First-principles data

- tetragonal GaAlN$_2$ in I$\bar{4}$2d, (001) plane strained biaxially by -0.75%: r2SCAN (remark: without LO-TO splitting) top zone-centre optical mode 737 cm^-1
- orthorhombic AgGa$_2$Al$_5$ in Fmmm: HSE06 DOS near E$_F$ (about ±0.2 eV) 0.290 states/eV per atom
- CaSnO3 in Cmcm: HSE06 theoretical VBM–CBM gap 4.4 eV [experiment: CaSnO3 (Pnma): optical gap = 4.44 eV (at an unstated temperature)]
- tetragonal Ta$_8$AlGaGe$_2$ in P422, (001) plane strained biaxially by +1.2%: HSE06 theoretical VBM–CBM gap 0.0 eV
- monoclinic NaLi$_3$Be$_2$S$_4$ in Cm: PET-OMAD-S (machine-learned potential) lowest zone-center optical phonon frequency (negative if imaginary) 82.41 cm^-1
- Pb2SnS2Te in P-3m1: HSE06 average volume per atom 28 Å^3/atom
- Li2Sc2STe3 in C2: PBEsol theoretical lowest direct band-gap energy E$_{dir}$ 1.964 eV
- cubic Ca$_2$RuH$_6$ in Fm$\bar{3}$m: RPA@r2SCAN E$_{form}$ -0.6 eV per atom
- trigonal HgZn$_5$Se$_2$Te$_4$ in P3m1: PET-OMAD-S (machine-learned potential) elastic stiffness constant C$_{44}$ 18.13 GPa, ν (Hill average) 0.315, polycrystalline longitudinal sound velocity 3.592 km/s, aggregate shear-wave velocity V$_S$ 1.865 km/s, Debye temperature (elastic) 206.8 K
- orthorhombic Al$_4$P$_3$As in Pmm2: PBEsol lowest zone-center optical phonon frequency (negative if imaginary) 95.84 cm^-1, orientationally averaged electronic relative permittivity ε$_r$,∞ 8.598, mean κ$_{lat}$ (T = 300 K) 40.34 W/(m·K), average lattice thermal conductivity of the isotopically pure crystal at 300 K 40.34 W/(m·K), static refractive index n(0) averaged over directions 2.932
- RuCu8 in I4/mmm, at 3 GPa: PBEsol average volume per atom 11 Å^3/atom
- Ta2AuAl in I4/mmm: r2SCAN average volume per atom 17 Å^3/atom
- Cs2AlCl5 in P4/mmm: PBEsol+D3(BJ) (remark: without LO-TO splitting) top zone-centre optical mode 396 cm^-1
- orthorhombic Fe$_4$GaAlSn$_2$ in Pmmm: BLYP magnetic moment 0.0 Bohr magnetons per atom
- tetragonal MgAl$_2$GeN$_4$ in I$\bar{4}$2m: HSE06 theoretical lowest direct band-gap energy E$_{dir}$ 4.734 eV
- MgTiPt6 in P4/mmm: r2SCAN ρ$_{ph}$(300 K) in the ab plane 17.51 uOhm cm, c-axis electron-phonon resistivity at 300 K 22.17 uOhm cm, λ 0.319, electron mean free path at 300 K 7.320 nm
- orthorhombic K$_2$NaLiZn$_2$Se$_4$ in C222, same cell size and shape as K$_2$NaLiZn$_2$Te$_4$: r2SCAN (remark: without LO-TO splitting) top zone-centre optical mode 348 cm^-1
- rhombohedral Sc$_2$TeS in R3m, +2% (11$\bar{2}$0) biaxial strain, out-of-plane dimension fixed: BEEF-vdW (remark: doubtful: the average over energy may be far from the value at the Fermi level itself, and can even change the other way) DOS near E$_F$ (about ±0.2 eV) 0.282 states/eV per atom
- 2H-Si: QSGW theoretical lowest direct band-gap energy E$_{dir}$ 1.843 eV [experiment: Si (Fd-3m): smallest direct gap = 3.4 eV (300 K)]
- Hf3TiC2N2 in P4mm: SCAN average volume per atom 11 Å^3/atom
- orthorhombic BeHg$_2$Te$_3$ in Cmc2$_1$: r2SCAN m$_h$* (harmonic average over directions) 0.172 mₑ
- monoclinic Ba$_2$ReH$_7$ in Cm: vdW-DF3-opt2 m$_h$* (harmonic average over directions) 3.076 mₑ
- AgCu2Sn in I-4m2: LDA (VWN) DOS near E$_F$ (about ±0.2 eV) 0.286 states/eV per atom, mean Fermi speed 9.295 10⁵ m/s
- trigonal Mg$_2$Hf$_4$CN in P$\bar{3}$m1: PBEsol (remark: without LO-TO splitting) top zone-centre optical mode 612 cm^-1